Simulation summary

PbTiGeO5 [C2/c] (at 8 GPa) was studied in HSE06 hybrid DFT, where its calculated min. direct gap equals 2.934 eV and its median optical excitation energy equals 7.892 eV.
C16H12N2O8PtS4 [P-1, no. 2] (at 8 gigapascals) was studied in TM, where its calculated min. direct gap equals 1.182 eV.
SiS [Imma, no. 74] was studied in HSE06+D3(BJ), where its calculated min. direct gap equals 0.975 eV.
Sr3As2 [Fdd2] was studied in HSE06 hybrid DFT, where its calculated min. direct gap equals 1.575 eV and its hole conductivity effective mass (directional harmonic mean) equals 1.907 m₀.
ZnLa2BaS5 [I4/mcm, no. 140] was studied in r²SCAN-L, where its calculated min. direct gap equals 1.696 eV.
ordered PbZr0.5Ti0.5O3 [P4/mmm, no. 123] was studied in revTPSS, where its calculated min. direct gap equals 1.707 eV.
When unstrained ZnCu2GeS4 (stannite, I-42m) is measured, the band gap is 2.25 eV (300 K, direct). Within BLYP, stannite ZnCu2GeS4 [I-42m, no. 121] (+3% [001] uniaxial strain) is found to have a calculated min. direct gap of 0.538 eV.
ordered Sc0.4In0.2Ga0.4N [R3m, no. 160] was studied in revTPSS, where its calculated min. direct gap equals 1.350 eV.
Within r²SCAN0, Al2B6N5P3 [P3m1, no. 156] (uniaxial strain ∥ [1-100]: +2%, transverse dimensions constant) is found to have a calculated min. direct gap of 2.532 eV and a median optical excitation energy of 9.259 eV.
Within HSE06 hybrid DFT, Cd2Zn3MgS2Se4 [Cm, no. 8] is found to have a calculated min. direct gap of 2.184 eV.
Within r2SCAN meta-GGA, PbSrCu2Lu2S6 [Amm2, no. 38] (-0.75% [100] uniaxial strain) is found to have a calculated min. direct gap of 1.905 eV.
In experiments on C5H6IN3O2 (P212121) at ambient pressure, the optical gap is 2.53 eV (UV-Vis transmission cutoff). C5H6IN3O2 [P212121, no. 19] (at 0.5 gigapascals) was studied in r²SCAN+D4+SOC, where its calculated min. direct gap equals 1.498 eV.
Mg12RbCs2As9 [Cmmm, no. 65] was studied in HSE06 hybrid DFT, where its calculated min. direct gap equals 1.824 eV.
Within DFT-LDA, GaSe2 [P1, no. 1] (+0.8% [100] uniaxial strain) is found to have a calculated min. direct gap of 0.501 eV.
Within DFT (PBEsol), InAlPAs [Pmn21] is found to have a calculated min. direct gap of 1.201 eV.
Within HSE06 hybrid DFT, IrNTe [P21/c, no. 14] is found to have a calculated min. direct gap of 1.955 eV.
Within HSE06 hybrid DFT, VAg3S3Te [R3m, no. 160] is found to have a calculated min. direct gap of 1.888 eV and a hole conductivity effective mass (directional harmonic mean) of 0.660 m₀.
ordered Ge1.5Si1.5N4 [P-6, no. 174] was studied in r²SCAN0, where its calculated min. direct gap equals 5.887 eV.
Within HSE06 hybrid DFT, CuCN [P6mm] (-1.2% biaxial strain in the (11-20) plane) is found to have a calculated min. direct gap of 3.519 eV and a hole conductivity effective mass (directional harmonic mean) of 2.027 m₀.
Within HSE06 hybrid DFT, Pb2SnO4 [Pmc21, no. 26] is found to have a calculated min. direct gap of 1.288 eV.
K2AuCuSe2 [C2/m] (-0.75% biaxial strain in the (010) plane) was studied in HSE06 hybrid DFT, where its calculated min. direct gap equals 2.403 eV, its total energy per atom referenced to zero strain equals 0.777 meV/atom and its mean in-plane stress (negative in compression) equals -0.422 GPa.
Al5GaInN7 [R3m, no. 160] was studied in DD-r²SCANH, where its calculated min. direct gap equals 3.312 eV.
PdRb2F3I [Amm2, no. 38] was studied in HSE06 hybrid DFT, where its calculated min. direct gap equals 2.159 eV.
Within evGW@r²SCAN, SrLi2GeSe4 [I-42m, no. 121] is found to have a calculated min. direct gap of 3.065 eV.